{"formula": "orthorhombic Ta4Ni2S7O5", "sg": "Amm2, no. 38", "xc": "MACE-MPA-0 (machine-learned potential)", "bulk modulus B [GPa]": 44}
{"formula": "zincblende GaN", "xc": "Tersoff (force field)", "V/N [Å³ per atom]": 11, "experimental value": "GaN (P63mc): volume = 11.52 Å³/atom (diffraction)"}